{"formula": "TaZnNdPbO₆", "sg": "F4̄3m, #216", "case": "at 20 GPa", "xc": "LAK", "cell volume per atom [Å³/atom]": 12}
{"formula": "Al₃As₂Sb", "sg": "Cm, #8", "xc": "DFT-PBEsol", "cell volume per atom [Å³/atom]": 25}
{"formula": "WTiHfN₃", "sg": "P3m1, #156", "xc": "PW91", "cell volume per atom [Å³/atom]": 11}
{"formula": "SnGeSeTe", "sg": "R3m", "xc": "rVV10", "cell volume per atom [Å³/atom]": 29}
{"formula": "TiWO₄", "sg": "Cmmm, #65", "case": "-1.5% biaxial strain in the (100) plane", "xc": "SevenNet-0 (machine-learned potential)", "remark": "doubtful: it relaxed to a cell whose proportions differ from the given one's by over 8%", "cell volume per atom [Å³/atom]": 11}
{"formula": "InGaSeTe", "sg": "R3m", "case": "+1.5% biaxial strain in the (0001) plane", "xc": "PBEsol+D3(BJ)", "cell volume per atom [Å³/atom]": 28}
{"formula": "Sc2GaN3", "sg": "I4/mmm", "xc": "DFT-PBEsol", "cell volume per atom [Å³/atom]": 11}
{"formula": "Al₃O₄", "sg": "Fd3̄m, #227", "xc": "PET-OMat-S (machine-learned potential)", "cell volume per atom [Å³/atom]": 10}
{"formula": "IrMo", "sg": "R3̄m, #166", "experiment": "IrMo (Pmma): volume 14.64 Å³/atom (diffraction)", "xc": "rSCAN", "cell volume per atom [Å³/atom]": 15}
{"formula": "ordered Ge₀.₅Si₂.₅N₄", "sg": "Pm, #6", "xc": "PET-MAD-S 1.6 (machine-learned potential)", "cell volume per atom [Å³/atom]": 11}
{"formula": "ordered Cd₀.₅Hg₀.₅Se", "sg": "P4̄m2, #115", "case": "at 1 GPa", "xc": "DFT (LDA)", "cell volume per atom [Å³/atom]": 27}
{"formula": "GeSiCSn", "sg": "Cm", "case": "+1.5% biaxial strain in the (001) plane", "xc": "DFT-r2SCAN", "cell volume per atom [Å³/atom]": 19}
{"formula": "Ag2H2OSe", "sg": "Pm", "xc": "DFT-PBEsol", "cell volume per atom [Å³/atom]": 15}
{"formula": "IrPd3", "sg": "P-6m2", "case": "at 2 GPa", "xc": "PET-OMat-S (machine-learned potential)", "cell volume per atom [Å³/atom]": 15}
{"formula": "L21 Co₂MnSi", "experiment": "volume 11.09 Å³/atom (diffraction)", "xc": "DFT-PBE", "cell volume per atom [Å³/atom]": 11}
{"formula": "paraelectric SbSI", "sg": "Pnma", "case": "+2.4% uniaxial strain along [010]", "experiment": "unstrained SbSI (Pnma): volume 29.73 Å³/atom (diffraction)", "xc": "r²SCAN+D3(BJ)", "cell volume per atom [Å³/atom]": 30}
{"formula": "CdHgSeTe", "sg": "P3m1", "xc": "PET-MAD-S 1.6 (machine-learned potential)", "cell volume per atom [Å³/atom]": 32}
{"formula": "NbRu", "sg": "P4/mmm", "case": "at 6 GPa", "experiment": "NbRu (P4/mmm) at ambient pressure: volume 15.21 Å³/atom (diffraction)", "xc": "PET-OMat-S (machine-learned potential)", "cell volume per atom [Å³/atom]": 16}
{"formula": "In2PAs", "sg": "P-4m2", "case": "-0.5% biaxial strain in the (001) plane", "xc": "GFN1-xTB (tight binding)", "cell volume per atom [Å³/atom]": 27}
{"formula": "BaLaCuBO5", "sg": "P4bm", "experiment": "volume 12.96 Å³/atom (diffraction)", "xc": "DFT-PBEsol", "cell volume per atom [Å³/atom]": 13}
{"formula": "BP", "sg": "Fmm2", "experiment": "BP (F-43m): volume 11.68 Å³/atom (diffraction)", "xc": "vdW-DF-cx", "cell volume per atom [Å³/atom]": 16}
{"formula": "Ni₉Fe₂Mn", "sg": "Cmmm, #65", "xc": "MEAM (force field)", "cell volume per atom [Å³/atom]": 11}
{"formula": "rock-salt NbC", "sg": "Fm-3m", "experiment": "volume 11.16 Å³/atom (diffraction)", "xc": "DFT-PBE", "cell volume per atom [Å³/atom]": 11}
{"formula": "ordered Na₀.₅Li₀.₅NbO₃", "sg": "R32, #155", "xc": "MACE-MPA-0 (machine-learned potential)", "cell volume per atom [Å³/atom]": 12}